{"compound": "In2Al2N3Sb", "space_group": "Pm", "system": "+3% biaxial strain in the (100) plane, other dimensions held", "method": "DFT-r2SCAN", "remark": "without LO-TO splitting", "highest Γ-point phonon frequency [cm⁻¹]": 679}
{"compound": "Co3Al2Ge2", "space_group": "Immm", "system": "lattice parameters set to Co3Ga2Ge2 values", "method": "DFT-PBEsol", "remark": "without LO-TO splitting", "highest Γ-point phonon frequency [cm⁻¹]": 378}
{"compound": "lead monosulfide", "space_group": "P21/m", "system": "at a pressure of 6 GPa", "method": "PET-OMAD-S (machine-learned potential)", "remark": "without LO-TO splitting", "highest Γ-point phonon frequency [cm⁻¹]": 272, "experiment": "PbS (Fm-3m) at ambient pressure: highest zone-centre phonon 65 cm⁻¹ (at 300 K)"}
{"compound": "YPd2P2", "space_group": "P4/mmm", "method": "PET-OMat-S (machine-learned potential)", "remark": "without LO-TO splitting", "highest Γ-point phonon frequency [cm⁻¹]": 437}
{"compound": "MoPd3", "space_group": "I4/mmm", "method": "EAM (force field)", "remark": "without LO-TO splitting", "highest Γ-point phonon frequency [cm⁻¹]": 202}
{"compound": "Be4CdS5", "space_group": "I-4m2", "method": "DFT-PBEsol", "remark": "without LO-TO splitting", "highest Γ-point phonon frequency [cm⁻¹]": 635}
{"compound": "H4NF", "space_group": "P63mc", "system": "at 3 GPa", "method": "DFT-PBEsol", "remark": "without LO-TO splitting", "highest Γ-point phonon frequency [cm⁻¹]": 3104, "experiment": "H4NF (P63mc) at ambient pressure: highest zone-centre phonon 2876 cm⁻¹ (powder, Raman spectroscopy)"}
{"compound": "VMoN", "space_group": "P4/nmm", "method": "PET-OMAD-S (machine-learned potential)", "remark": "without LO-TO splitting", "highest Γ-point phonon frequency [cm⁻¹]": 632}
{"compound": "Ba3V2O8", "space_group": "R-3m", "method": "DFT-r2SCAN", "remark": "without LO-TO splitting", "highest Γ-point phonon frequency [cm⁻¹]": 872}
{"compound": "BeZnHg4Se4Te2", "space_group": "Cm", "system": "at a pressure of 4 GPa", "method": "CHGNet 0.3.0 (machine-learned potential)", "remark": "without LO-TO splitting", "highest Γ-point phonon frequency [cm⁻¹]": 408}
{"compound": "mercury indium selenide", "space_group": "P-42m", "method": "PET-OMat-S (machine-learned potential)", "remark": "without LO-TO splitting", "highest Γ-point phonon frequency [cm⁻¹]": 196}
{"compound": "ScZrN2", "space_group": "P4/mmm", "system": "-0.5% uniaxial strain along [110]", "method": "PET-OMAD-S (machine-learned potential)", "remark": "without LO-TO splitting", "highest Γ-point phonon frequency [cm⁻¹]": 548}
{"compound": "Sc2CF2", "space_group": "P-3m1", "method": "DFT-PBEsol", "remark": "without LO-TO splitting", "highest Γ-point phonon frequency [cm⁻¹]": 666}
{"compound": "InB3P2As2", "space_group": "Cm", "method": "PET-OMAD-S (machine-learned potential)", "remark": "without LO-TO splitting", "highest Γ-point phonon frequency [cm⁻¹]": 743}
{"compound": "ZrTi2Si2", "space_group": "P4/mbm", "method": "PET-OMAD-S (machine-learned potential)", "remark": "without LO-TO splitting", "highest Γ-point phonon frequency [cm⁻¹]": 433}
{"compound": "GaAl3P2Sb2", "space_group": "P-4m2", "system": "uniaxial [001] strain of +2%, laterally clamped", "method": "DFT-r2SCAN", "remark": "without LO-TO splitting", "highest Γ-point phonon frequency [cm⁻¹]": 400}
{"compound": "TaNbInC", "space_group": "P-6m2", "method": "PET-MAD-S 1.6 (machine-learned potential)", "remark": "without LO-TO splitting", "highest Γ-point phonon frequency [cm⁻¹]": 600}
{"compound": "In2Ga2S3Se", "space_group": "P3m1", "system": "at a pressure of 4.5 GPa", "method": "rVV10", "remark": "without LO-TO splitting", "highest Γ-point phonon frequency [cm⁻¹]": 334}
{"compound": "matlockite-type BaFCl", "system": "applied [001]–[110] shear of +1.2%", "method": "PET-MAD-S 1.6 (machine-learned potential)", "remark": "without LO-TO splitting", "highest Γ-point phonon frequency [cm⁻¹]": 277}
{"compound": "Cs3RbAu2P2", "space_group": "Pm", "method": "DFT-PBEsol", "remark": "without LO-TO splitting", "highest Γ-point phonon frequency [cm⁻¹]": 303}
{"compound": "Ca2WSe5", "space_group": "C2", "method": "DFT-PBEsol", "remark": "without LO-TO splitting", "highest Γ-point phonon frequency [cm⁻¹]": 301}
{"compound": "NbIr2Al", "space_group": "Fm-3m", "method": "vdW-DF3-opt1", "remark": "without LO-TO splitting", "highest Γ-point phonon frequency [cm⁻¹]": 266}
{"compound": "disilicon hexabromide", "space_group": "R-3", "system": "at a pressure of 3 GPa", "method": "rVV10", "remark": "without LO-TO splitting", "highest Γ-point phonon frequency [cm⁻¹]": 553}
{"compound": "K2CaH3F", "space_group": "Immm", "method": "PET-MAD-S 1.6 (machine-learned potential)", "remark": "without LO-TO splitting", "highest Γ-point phonon frequency [cm⁻¹]": 1304}
{"compound": "BaOsO3", "space_group": "Pm-3m", "system": "at 12 GPa", "method": "DFT-r2SCAN", "remark": "without LO-TO splitting", "highest Γ-point phonon frequency [cm⁻¹]": 648}
{"compound": "ZnWSe4", "space_group": "C2/c", "method": "rVV10", "remark": "without LO-TO splitting", "highest Γ-point phonon frequency [cm⁻¹]": 258}
{"compound": "Mg6NbV2Pb3", "space_group": "C2/m", "method": "DFT-r2SCAN", "remark": "without LO-TO splitting", "highest Γ-point phonon frequency [cm⁻¹]": 277}
{"compound": "Au4Al2Sn3BiSb2", "space_group": "I-42m", "system": "lattice parameters set to Au4In2Sn3BiSb2 values", "method": "DFT-r2SCAN", "remark": "without LO-TO splitting", "highest Γ-point phonon frequency [cm⁻¹]": 189}
{"compound": "FeNiSi8", "space_group": "Cmmm", "method": "SevenNet-0 (machine-learned potential)", "remark": "without LO-TO splitting", "highest Γ-point phonon frequency [cm⁻¹]": 375}
{"compound": "Ag2ScInS4", "space_group": "I-4", "system": "+2.4% shear strain between [001] and [100]", "method": "DFT-PBEsol", "remark": "without LO-TO splitting", "highest Γ-point phonon frequency [cm⁻¹]": 348}
{"compound": "TaNi5", "space_group": "Cmmm", "system": "-2.25% biaxial strain in the (001) plane, other dimensions held", "method": "EAM (force field)", "remark": "without LO-TO splitting", "highest Γ-point phonon frequency [cm⁻¹]": 326}
{"compound": "CaAuLi", "space_group": "Imm2", "system": "at a pressure of 6 GPa", "method": "DFT-PBEsol", "remark": "without LO-TO splitting", "highest Γ-point phonon frequency [cm⁻¹]": 420}